Simulation summary

At the DFT (r2SCAN) level, tetragonal aluminum monoxycarbide (Al<sub>2</sub>CO) in I-42d (temp. 600 K) shows a lattice thermal conductivity of 18 W/(m K), an isotopically pure lattice thermal conductivity of 18 W/(m K), a lattice thermal conductivity in 100 nm grains of 14 W/(m K), a lattice thermal diffusivity of 5.5 mm²/s, an isochoric heat capacity of 3.28 MJ/(m³ K) and a heat capacity weighted anharmonic linewidth percent of frequency of 1.6.
Experimentally, Er2Si2O7 (C2/m) has a thermal conductivity of 4.6 W/(m K) (polycrystal, 295 K, steady-state thermoreflectance). According to DFT (r2SCAN), β-erbium disilicate (temp. 300 K) has a lattice thermal conductivity (a) of 10 W/(m K), a lattice thermal conductivity (b) of 6.4 W/(m K) and a lattice thermal conductivity (c) of 8.4 W/(m K).